{"formula": "chalcopyrite CuGaS2", "xc": "HSE", "formation energy from the elements [eV/atom]": -0.73}
{"formula": "cubic CsSnCl3", "xc": "r2SCAN+rVV10, corrected for spin-orbit coupling", "formation energy from the elements [eV/atom]": -1.69}
{"formula": "Li2GeO3", "sg": "Cmc2_1, orthorhombic", "xc": "optB88-vdW", "formation energy from the elements [eV/atom]": -2.16}
{"formula": "monoclinic Ga2O3", "lab value": "formation enthalpy -1089 kJ/mol, or -2.258 eV/atom (298 K, Kubaschewski thermochemical tables)", "xc": "optB88-vdW", "formation energy from the elements [eV/atom]": -2.02}
{"formula": "diaspore (AlO(OH))", "lab value": "formation enthalpy -2000 kJ/mol for Al2O3(H2O) (diaspore, 298 K)", "xc": "vdW-DF-cx", "formation energy from the elements [eV/atom]": -2.40}
{"formula": "Ir-Sn compound IrSn2", "sg": "Fm-3m, cubic", "xc": "GGA-PBEsol", "formation energy from the elements [eV/atom]": -0.29}
{"formula": "silver indium telluride (AgInTe2)", "sg": "I-42d, tetragonal", "lab value": "formation enthalpy -0.3187 eV/atom", "xc": "LAK", "formation energy from the elements [eV/atom]": -0.45}
{"formula": "yttrium telluride (YTe3)", "sg": "Cmcm, orthorhombic", "xc": "r2SCANh", "formation energy from the elements [eV/atom]": -1.08}
{"formula": "zirconium tin sulfide (ZrSnS3)", "sg": "Pnma, orthorhombic", "xc": "r2SCAN0", "formation energy from the elements [eV/atom]": -1.34}
{"formula": "beta-GaS", "sg": "P63/mmc", "lab value": "formation enthalpy -209.3 kJ/mol, or -1.085 eV/atom (298 K)", "xc": "GGA-PBEsol", "formation energy from the elements [eV/atom]": -0.66}
{"formula": "α-NbO2", "sg": "I41/a", "lab value": "formation enthalpy -387.8 kcal/mol for Nb2O4 (298 K)", "xc": "optB86b-vdW", "formation energy from the elements [eV/atom]": -2.72}
{"formula": "TbB4", "sg": "P4/mbm", "xc": "rev-vdW-DF2", "formation energy from the elements [eV/atom]": -0.63}
{"formula": "alpha-K2Hg3Sn2S8", "xc": "vdW-DF3-opt2", "formation energy from the elements [eV/atom]": -0.56}
{"formula": "L12 PdCu3", "xc": "LAK", "formation energy from the elements [eV/atom]": -0.09}
{"formula": "tetragonal scheelite BiVO4", "xc": "revPBE+D3", "formation energy from the elements [eV/atom]": -1.88}
{"formula": "anti-ReO3 Cu3N", "lab value": "formation enthalpy 0.193 eV/atom (298 K)", "xc": "BLYP", "formation energy from the elements [eV/atom]": 0.22}